Simulation summary

## ilmenite NaBiO3 in R-3
PBE0 results
calculated least direct gap: 3.59 eV

## Bi₄O₃(BO₃)₂ in No. 14
DFT (LDA) results
volume: 13.0 Å³/atom
measured: volume = 13.55 Å³/atom (diffraction)